We ran PBE0 on spinel CuV₂S₄ and found that its spin moment of copper is 0.10 μ_B and its spin moment of vanadium is 1.72 μ_B.

When TbScO3 (space group Pnma) is calculated with SCAN, the unit cell dimension a is 5.701 Å, the b lattice parameter is 7.905 Å and the c is 5.414 Å. In the lab, TbScO3 (Pnma) shows a = 5.73, b = 7.916, c = 5.464 Å (orthorhombic perovskite, Pnma setting, powder X-ray diffraction, on the paper's own axes).

We ran revTPSS on scheelite-type SrMoO4 (space group I41/a) and found that its ΔHf is -2.52 eV/atom. As measured, it has a formation enthalpy of -1561.1 kJ/mol (298 K).

When C49 zirconium disilicide is calculated with MS2, the polycrystalline shear modulus G is 100 GPa, the E_iso is 239 GPa, the orientation-averaged Poisson's ratio is 0.194, the C11 is 243 GPa, the C12 is 77.4 GPa and the C13 is 90.2 GPa. When it is measured, the Young's modulus is 234.8 GPa (orthorhombic) and the Poisson's ratio is 0.22.

When cubic Mn1 Pd1 (space group Pm3̄m, #221) is calculated with vdW-DF3-opt2, the ΔHf is -0.27 eV/atom.

We ran revTPSS on rhombohedral elemental bismuth (space group R3̄m, #166) and found that its unit cell dimension a is 4.543 Å and its c is 11.672 Å. In experiments on it, a = 4.546, c = 11.86 Å (hex).

We ran B3LYP on orthorhombic chromium(III) oxide chloride (space group Pmmn, #59) (remark: it relaxed far from the starting structure) and found that its calculated minimum direct band gap is 3.71 eV. In the lab, CrOCl (Pmmn) shows a band gap of 3.2 eV.

When CuFeS2 (space group I-42d) is calculated with rVV10, the ΔHf is -0.41 eV/atom. Experimentally, CuFeS2 (I-42d) has a formation enthalpy of -190.4 kJ/mol, or -0.4933 eV/atom (tetragonal, 298 K).

When monoclinic aluminium trichloride (space group C2/m, #12) is calculated with LAK, the calculated minimum direct band gap is 6.11 eV.

We ran vdW-DF-cx on L12 TaRh₃ and found that its unit cell dimension a is 3.852 Å. Experiment gives it a = 3.86 Å.

We ran r²SCAN+D4 on rock-salt KBr (space group Fm-3m) and found that its static dielectric constant κ is 4.7. Experimentally, it has a static permittivity of 4.78 (298 K, at 2 MHz).

When Tl4Ta2S11 (space group P-1) is calculated with PBE0, the calculated minimum direct band gap is 3.11 eV.

We ran BEEF-vdW on indium monoantimonide-I and found that its volume is 37.5 Å3/atom. Experiment gives it a volume of 33.98 Å³/atom (diffraction).

We ran PBE on magnetite (Fe3O4) (space group Fd-3m) and found that its ΔHf is -1.26 eV/atom. Measurements on it find a formation enthalpy of -1118.4 kJ/mol (magnetite, α, 298 K).

We ran vdW-DF3-opt2 on layered LiVO₂ and found that its spin moment of vanadium is 1.12 μ_B.

When gamma-copper monobromide is calculated with rev-vdW-DF2, the C33 is 55.0 GPa, the C44 is 15.7 GPa and the C66 is 15.7 GPa. Measurements on it find a C44 of 14.7 GPa.

We ran MS2 on Nb₂AlC MAX phase (space group P6₃/mmc, #194) (remark: without LO-TO splitting) and found that its ω_max(Γ) is 651 cm^-1.

When orthorhombic tungsten(IV) telluride is calculated with r2SCAN, the volume is 27.9 Å3/atom.

When green phase BaDy₂CuO₅ is calculated with PBE+D3 (remark: 4f moments left out), the spin moment of copper is 0.54 μ_B.

When CoBr2 (space group P-3m1) (on the r2SCAN+U+rVV10 structure) is calculated with r²SCAN+U+rVV10 with independent particles and G0W0's gap, at long wavelengths, the RI is 2.09 and the birefringence Δn is 0.0681.

We ran HSE06 on rhombohedral Cr1 O2 Pd1 (space group R3̄m, #166) and found that its unit cell dimension a is 2.937 Å and its c is 17.960 Å. Experimentally, it has a = 2.923, c = 18.093 Å (delafossite, 300 K, hexagonal setting, synchrotron X-ray powder diffraction).

When NdVO4 (space group I41/amd) is calculated with HSE06 (remark: the highest polar mode's), the zone-center TO phonon frequency is 818 cm^-1.

We ran r²SCAN+D4 on kyawthuite (bismuth antimonate) (space group C2/c, #15) (remark: the highest polar mode's) and found that its zone-center TO phonon frequency is 708 cm^-1.

We ran r²SCAN+D4 on monoclinic Hg3 S4 Tl2 (space group C2/c, #15) and found that its calculated band gap Eg is 1.85 eV. In the lab, it shows an optical gap of 2.05 eV (at an unstated temperature).